r2SCAN+D3(BJ) gives a sheet of InSbSTe2 in R3m (2 layers) a mean nearest-neighbour distance of 2.847 Å, a geometric thickness (center to center of the outermost atoms) of 16.80 Å and a mean interlayer distance of 9.876 Å. SevenNet-0 (machine-learned potential) gives the (001) surface of CeTe in Fm-3m (12.5 Å film) a γ_surf of 0.33 J m⁻². r2SCAN meta-GGA gives Ta2NbC3(001) surface in Immm, No. 71 (t_film = 4.7 Å) an electron work function of 4.15 eV. SevenNet-l3i5 (machine-learned potential) predicts that the (111) surface of L12 TiZn3 in Pm-3m (17.8 Å film) has a γ_surf of 1.18 J m⁻². DFT (PBEsol) predicts that the (11-20) surface of Mg4SiGe in R-3m (6.7 Å film) has a mean nearest-neighbour distance of 2.713 Å, a distance between the top and bottom atomic planes of the slab of 4.765 Å and a separation of the closest pair of atoms of 2.677 Å. r2SCAN meta-GGA gives Si_Al (10-fold site) in RuCuAl4 in R-3m, No. 166 (1 out of 16) (remark: doubtful: it includes the strain energy of another functional's geometry) a substitutional energy of -0.35 eV. DFT (PBE) predicts that N_O in CuO (cupric oxide) in P4_2/mmc, No. 131 (x_N = 25%) has a N(E) within ~0.4 eV of E_F of 0.459 states/eV per atom. DFT (PBEsol) predicts that the (11-20) surface of TiAl in P-6m2 (5.7 Å film) has a mean nearest-neighbour distance of 2.684 Å, a distance between the top and bottom atomic planes of the slab of 4.140 Å and a separation of the closest pair of atoms of 2.646 Å. DFT (PBEsol) gives ordered Ga0.5Al0.5N(010) surface in Cm, No. 8 (t_film = 6.3 Å) an IP of 5.94 eV. DFT (PBEsol) gives Li2GaAlO4(010) surface in C2/m, No. 12 (t_film = 4.3 Å) a γ_surf of 2.02 J m⁻². DFT (PBE) gives Y3Ag2(100) surface in P4/mbm, No. 127 (t_film = 4.2 Å) a calculated energy gap of 0.00 eV. DFT (PBEsol) gives Hf4AuZn in C2/m, No. 12 an average distance from Hf to its 12 nearest neighbors of 3.052 Å. r2SCAN meta-GGA predicts that Cd2SSe in P4/nmm has a N(E) within ~0.4 eV of E_F of 0.111 states/eV per atom. SevenNet-0 (machine-learned potential) gives Mg2MnB6(001) surface in C2/m, No. 12 (t_film = 18.4 Å) a γ_surf of 1.61 J m⁻². DFT (PBEsol) gives the (110) surface of CaB6 in Pm-3m (14.6 Å film) a γ_surf of 3.11 J m⁻². PBE+D3 predicts that Va_In^0 (site 4 of 6) in In3P2As in P3m1, No. 156 (relative to the pure elements, supercell of 36 atoms) (remark: doubtful: it includes the strain energy of another functional's geometry) has an E_form of 3.20 eV. DFT-LDA gives marcasite-type ruthenium diantimonide(010) surface (t_film = 16.7 Å) (remark: doubtful: it includes the strain energy of another functional's geometry) a γ_surf of 1.51 J m⁻². r2SCAN+D4 gives NaBi(110) surface in P4/mmm, No. 123 (t_film = 14.4 Å) an electron work function of 3.07 eV. rev-vdW-DF2 predicts that I substituting for S in MoTaS2Se2 in P-6m2 (1 in 8) has a N(E) within ~0.4 eV of E_F of 0.280 states/eV per atom. PBE0 predicts that SnPtS4 in C2/m has a calculated maximum gap around the Fermi energy of 2.379 eV and a calculated HOMO-LUMO gap of 2.379 eV. DFT (PBEsol) predicts that the (010) surface of HfTiSi4 in Amm2 (7.2 Å film) (remark: doubtful: it includes the strain energy of another functional's geometry) has a γ_surf of 2.18 J m⁻². LAK gives Ba_Sr in SrAl4 in I4/mmm, No. 139 (1 out of 5) (remark: doubtful: it includes the strain energy of another functional's geometry) a substitutional energy of 0.02 eV. PBE+D4 gives the (11-20) surface of LiAlS2 in R3m (9.5 Å film) an IP of 5.94 eV. DFT (PBEsol) predicts that rock salt calcium oxide has a unit-cell parameter a of 4.776 Å, a mass density of 3.419 g/cm^3, a mean nearest-neighbour distance of 2.388 Å and an average distance from O to its 6 nearest neighbors of 2.388 Å. Experiment gives it a = 4.817 Å (293 K, diffraction) and a density of 3.34 g/cm³ (cubic, 298 K). PBE0@PBE predicts that the (110) surface of SnS2 in I-42d (6.5 Å film) has a conduction band minimum below the vacuum level of 4.31 eV. As measured, SnS2 (P-3m1) has an electron affinity of 4.16 eV (single crystal, 300 K, slight surface contamination, possible band bending, XPS and IPES). r2SCAN meta-GGA gives hexagonal close-packed yttrium(10-10) surface (t_film = 15.6 Å) (remark: doubtful: it includes the strain energy of another functional's geometry) a γ_surf of 1.05 J m⁻². DFT (PBEsol) predicts that CuSn4(110) surface in Ccce, No. 68 (t_film = 5.6 Å) (remark: doubtful) has a N(E) within ~0.2 eV of E_F of 0.418 states/eV per atom. DFT-LDA predicts that a nanosheet of ZnGeBr6 in R3, No. 146 (1 layer thick) (remark: doubtful: it includes the strain energy of another functional's geometry) has a formation energy from the elements of -0.84 eV/atom. r2SCAN+rVV10 gives B_C^0 in B2CSe in R3m, No. 160 (relative to the pure elements, supercell of 28 atoms) (remark: doubtful: it includes the strain energy of another functional's geometry) an E_form of 1.21 eV. DFT-LDA predicts that CdHgSTe(11-20) surface in R3m, No. 160 (t_film = 8.7 Å) has an IP of 5.40 eV. rev-vdW-DF2 gives a nanosheet of CdI2-type manganese(II) iodide (thickness of 2 layers) (remark: not the ground state) an IP of 5.50 eV. DFT (PBEsol) gives the (100) surface of In2Al3P4As in Imm2 (8.0 Å film) a γ_surf of 0.80 J m⁻².